Task: estimate the PW91 result for HfPdSi4 (Amm2) (at 4 GPa).
Answer: DOS within ~0.2 eV of EF 0.469 states/eV per atom

Task: estimate the GGA-PBE result for Ta3Cr2AlB5 (P63/mmc).
Answer: mean atomic volume 11.8 Å3/atom

Task: estimate the rev-vdW-DF2 result for zinc-blende CuBr (+3% biaxial strain in the (001) plane, other dimensions held).
Answer: strain energy Es 11.92 meV per atom and mean in-plane stress σ∥ (positive = tensile) 2.578 GPa

Q: What does r2SCAN+rVV10 give for Mn6PtNiN2 (P4/mmm) (-1.2% biaxial strain in the (001) plane)?
A: The computed VBM–CBM gap is 0.00 eV.

Task: estimate the GGA-PBEsol result for a sheet of TaS2 (remark: without LO-TO splitting).
Answer: maximum zone-center phonon frequency (no LO-TO splitting) 376 1/cm

Q: What does revTPSS give for MnS (R-3m)?
A: The magnetization M is 0.00 μB per atom.

Task: estimate the GGA-PBE result for BiIn3O6 (R3) (+2.4% biaxial strain in the (11-20) plane, other dimensions held).
Answer: strain energy Es 12.87 meV per atom and mean in-plane stress σ∥ (positive = tensile) 6.139 GPa

Q: What does MACE-MPA-0 (machine-learned potential) give for V6PtPd (Pm-3) (+1.5% biaxial strain in the (001) plane)?
A: The strain energy Es is 5.610 meV per atom and the mean in-plane stress σ∥ (positive = tensile) is 4.184 GPa.

Q: What does PET-MAD-S 1.6+D3(BJ) (machine-learned potential) give for S (P3121)?
A: The elastic stiffness coefficient c44 is 7.77 GPa and the VRH Poisson's ratio is 0.286.
In experiments on S (amorphous, glassy), the Poisson's ratio is 0.379 (273 K).

Task: estimate the PBE+U result for VO (R-3m).
Answer: mean atomic volume 10.5 Å3/atom
When VO (Fm-3m) is measured, the volume is 8.74 Å³/atom (diffraction).

Q: What does PET-OMAD-S (machine-learned potential) give for Cs2CuAlI6 (Fm-3m)?
A: The formation energy from the elements is -0.99 eV atom⁻¹.

Task: estimate the PET-MAD-S 1.6 (machine-learned potential) result for Hg2Zn4Se3Te3 (P3m1).
Answer: formation energy from the elements -0.53 eV atom⁻¹

Task: estimate the r²SCAN result for NbMo3C2N2 (Pm).
Answer: shortest Nb–neighbor distance in the first coordination shell 2.206 Å and d_max from Nb to its first coordination shell 2.241 Å

Task: estimate the GGA-PBEsol result for HfSn2SiO8 (Cmm2) (-1.5% uniaxial strain along [010]).
Answer: d_max from Si to its first coordination shell 1.824 Å and average transverse strain 0.152 %

Q: What does revTPSS give for La3Y3TaNbS14 (P1) (remark: doubtful)?
A: The hole effective mass (harmonic mean over directions) is 0.538 m0.

Q: What does r²SCAN give for Na2Ti3VO9 (C2/m)?
A: The magnetization M is 0.07 μB per atom.

Q: What does GGA-PBE give for a sheet of Bi2Te3?
A: The lowest zone-centre optic mode frequency (negative when imaginary) is 35.49 1/cm.

Q: What does GGA-PBEsol give for HfZrO4 (Pc)?
A: The mean atomic volume is 11.1 Å3/atom.

Task: estimate the r2SCAN+rVV10 result for Li4CuFeO4 (P2/m).
Answer: magnetization M 0.34 μB per atom

Task: estimate the GGA-PBEsol result for PtSe2 (P-3m1) (on the lattice of PtS2).
Answer: DOS within ~0.2 eV of EF 0.265 states/eV per atom

Task: estimate the GGA-PBEsol result for Li9P2N (R-3m) (+3% biaxial strain in the (10-10) plane, other dimensions held).
Answer: ⟨dNN⟩ 2.217 Å, shortest Li–neighbor distance in the first coordination shell 1.941 Å and d_max from Li to its first coordination shell 2.703 Å

Q: What does GGA-PBE give for Ni4Si3Ge (Pm) (+2% uniaxial strain along [100]) (remark: doubtful: the k-mesh, or the interpolation on it, may be too coarse)?
A: The DOS within ~0.2 eV of EF is 0.279 states/eV per atom.

Q: What does PET-MAD-S 1.6 (machine-learned potential) give for Hf2W (Cmmm)?
A: The Hill shear modulus is 32.69 GPa, the Young's modulus (Voigt–Reuss–Hill average) is 89.59 GPa, the VRH Poisson's ratio is 0.370, the longitudinal acoustic velocity (polycrystalline average) is 3.231 km/s, the transverse elastic wave velocity in the polycrystal is 1.466 km/s and the Debye temperature (elastic) is 182.2 K.

Task: estimate the PET-OMAD-S (machine-learned potential) result for TlSbI4 (Cmmm).
Answer: mean atomic volume 44.7 Å3/atom